DFT results

MACE-MPA-0 (machine-learned potential) gives Ge₂MgO₇Sn (C2, monoclinic) a heat of formation of -2.02 eV atom⁻¹. DFT-PBE gives GaO₆Sc₃ (R3, rhombohedral) (in the unit cell of In₃GaO₆) a mean nearest-neighbor separation of 2.073 Å and an average distance from the Sc site to its 6 nearest neighbors of 2.190 Å. DFT-PBEsol predicts that chalcopyrite MgN₂Si (remark: without LO-TO splitting) has a highest phonon wavenumber at q = 0 (without LO–TO splitting) of 866 cm^-1. In experiments on MgN2Si (wurtzite-derived orthorhombic, Pna21), the highest zone-centre phonon is 1026 cm⁻¹ (powder, Raman). DFT-r2SCAN gives C₃MoTa₂ (C2/m, monoclinic) (ε_[001] = -1.5%, uniaxial) a largest Ta–ligand distance in the first coordination shell of 2.259 Å and a mean strain normal to the load axis of 0.393 %. DFT-PBE predicts that Fe (Fm-3m) (remark: doubtful) has a density of electronic states g(E) within roughly 0.2 eV on either side of the Fermi level of 1.732 states/eV per atom, an average v_F of 3.553 10⁵ m/s, a Voigt–Reuss–Hill shear modulus of 174.9 GPa, an isotropic Young's modulus in the Voigt–Reuss–Hill (VRH) scheme of 435.1 GPa, an elastic constant C11 of 423.8 GPa and an elastic constant C12 of 213.1 GPa. As measured, Fe (Im-3m) has a Young's modulus of 211.4 GPa (293 K, soft iron). As measured, Fe (α, Im-3m) has a shear modulus of 80 GPa (298 K). Stillinger-Weber (force field) predicts that wurtzite GaN (P6₃mc, hexagonal) (ε_[112̄0] = +1%, uniaxial) has a total energy per atom referenced to zero strain of 1.003 meV per atom and a uniaxial stress (+ tensile, − compressive) of 2.815 GPa. DFT-PBE predicts that FeLiS₂ (P3̄m1, trigonal) (under +1.8% shear between [0001] and [11̄00]) has a density of electronic states g(E) within roughly 0.2 eV on either side of the Fermi level of 0.830 states/eV per atom, an average v_F of 1.271 10⁵ m/s, a spin polarization near the Fermi level of -97.27 % and a largest local spin magnetic moment μ_spin of 0.946 μ_B. DFT-PBE predicts that HgK₄P₂ (R3̄m, rhombohedral) has a calculated E_g^dir of 1.011 eV. PBE+D3(BJ) predicts that Ag2Hg (P6/mmm) has a softest optical mode frequency at q = 0 (negative if unstable) of -54.33 cm^-1. DFT-PBEsol gives rutile MgF2 (P42/mnm) (on the lattice of CoF2) an elastic constant C33 of 169.9 GPa, an elastic constant C44 of 51.38 GPa, a Poisson's ratio from the Hill-averaged bulk and shear moduli of 0.262, a polycrystalline longitudinal elastic wave velocity v_l of 7.033 km s⁻¹, a S-wave velocity of the polycrystalline material of 3.994 km s⁻¹ and a Debye temperature from elastic constants of 588.5 K. In experiments on unstrained MgF2 (P42/mnm), the C44 is 56.7 GPa (298 K, ultrasonic pulse superposition) and the Poisson's ratio is 0.27 (polycrystal, hot pressed). In experiments on unstrained MgF2 (rutile type, P42/mnm), the Debye temperature is 602 K (derived from elastic constants). In experiments on unstrained MgF2 (rutile, P42/mnm), the longitudinal speed of sound is 7.41 km/s (polycrystal, 298 K, ultrasonic pulse) and the transverse speed of sound is 4.14 km/s (polycrystal). In experiments on unstrained MgF2 (tetragonal, P42/mnm), the C33 is 199 GPa (single crystal, 298 K). optB88-vdW gives B₄Re (Immm, orthorhombic) (remark: doubtful: it includes the strain energy of another functional's geometry) a heat of formation of -0.01 eV atom⁻¹. DFT-HSE06 gives ordered GaTe₀.₅Se₀.₅ (P6̄m2, hexagonal) (under 2 GPa pressure) a calculated energy gap of 0.94 eV. In experiments on GaTe0.5Se0.5 (alloy, monoclinic, C2/m), the band gap is 1.8 eV (nanostructure, photoluminescence). DFT-HSE06 predicts that ordered Si₀.₅Ge₀.₂₅Sn₀.₂₅ (P3m1, trigonal) has a calculated E_g^dir of 0.239 eV. DFT-PBEsol gives LaRh5 (P6/mmm) a calculated density of 10.71 g cm⁻³, a mean nearest-neighbor separation of 2.682 Å, a unit-cell parameter a of 5.225 Å, a c of 4.286 Å and a mean first-shell distance at the Rh site of 2.618 Å. DFT-PBE predicts that NaLiS2 (P3m1) (+1% biaxial strain in the (0001) plane) has a volume per atom of 20.2 A^3/atom. PBE+U predicts that MnS (R3̄m, rhombohedral) ((0001) biaxial strain, ε = -1.2%) has a largest local spin magnetic moment μ_spin of 4.483 μ_B. When unstrained MnS (α, Fm-3m) is measured, the ordered moment is 5 μB (for Mn, 4.2 K). DFT-PBEsol predicts that ScAlN2 (P3m1) (-1.2% uniaxial strain along [11-20]) has a static k value of 11.6. DFT-PBE gives AlCu₂InO₄ (Imm2, orthorhombic) a unit-cell parameter a of 3.101 Å, a b-axis length of 23.02 Å, a c of 5.483 Å, a calculated density of 5.651 g cm⁻³, a mean nearest-neighbor separation of 1.910 Å and a shortest Al–neighbor distance in the first coordination shell of 1.919 Å. DFT-PBE predicts that C₂FeLiO₆ (R32, rhombohedral) has a unit-cell parameter a of 4.633 Å, a c of 16.24 Å, a calculated density of 3.017 g cm⁻³ and a mean nearest-neighbor separation of 1.469 Å. MACE-MPA-0 (machine-learned potential) gives AlCo₄InMn₂ (R3̄m, rhombohedral) a softest optical mode frequency at q = 0 (negative if unstable) of 124.2 cm^-1. PET-OMat-S (machine-learned potential) predicts that CrFeGe₂Ir₄ (R3̄m, rhombohedral) has an elastic constant C11 of 245.1 GPa, an elastic constant C12 of 271.2 GPa, an elastic constant C13 of 150.9 GPa, an elastic constant C33 of 191.5 GPa and an elastic constant C44 of -35.63 GPa. HSE03 gives ordered MnS₀.₅Se₀.₅ (P6̄m2, hexagonal) a largest local spin magnetic moment μ_spin of 4.267 μ_B. DFT-PBE predicts that BaO₆SrTi₂ (Amm2, orthorhombic) (under +2.4% shear between [010] and [001]) has a total energy per atom referenced to zero strain of 0.278 meV per atom and a τ of 0.367 GPa. DFT-PBE predicts that HfSiC2 (P3m1) has a calculated density of 7.216 g cm⁻³, a mean nearest-neighbor separation of 1.992 Å, a unit-cell parameter a of 3.318 Å, a c of 11.13 Å and an average distance from the Hf site to its 4 nearest neighbors of 2.130 Å.